Calculated properties

Crystal, Space group, System, Theory, Remark, Result, experimental value
TaSi2, Cmcm, -, PBEsol, -, bulk modulus 171 GPa, "TaSi2 (P6422): bulk modulus = 192.5 GPa (295 K, resonant ultrasound spectroscopy)"
CaV2O4, Fd-3m, -, MS1, -, V/N 12 Å^3/atom, CaV2O4 (Pnma): volume = 10.54 Å³/atom (diffraction)
Ag6Si2O7, P2/c, -, GW (G0W0@PBEsol), doubtful: the cell may not be fully relaxed, strong-absorption onset (α = 10 μm⁻¹) 2.575 eV; spectral reflectance at 589 nm 17.97 %; absorption index k at 589 nm 0.145, -
ordered Hf0.25Zr0.25Ti0.5SSe, C2/m, -, rev-vdW-DF2, -, DOS near E_F (about ±0.4 eV) 0.354 states/eV per atom, -
Fe2Pd3Ni3, Pmmm, -3% biaxial strain parallel to (001), r2SCAN+rVV10, -, V/N 12 Å^3/atom, -
Sr2TeSeV4O16, C2/m, uniaxial strain ∥ [100]: +1%, PBEsol, -, conduction-band effective mass 1.15 m_e, -
C18H4F4N4O4, P-1, -, r2SCAN+D4, -, "softest optical mode frequency at q = 0 (negative if unstable) 37.75 cm⁻¹; mean electronic dielectric constant ε_∞ 3.303; n_avg (long-wavelength limit, mean over directions) 1.817", -
AlB2-type YSi2, -, strained +2.25% in shear between [1-100] and [11-20], HSE06, -, DOS near E_F (about ±0.2 eV) 0.515 states/eV per atom; average electron speed at the Fermi level 7.480 10⁵ m/s, -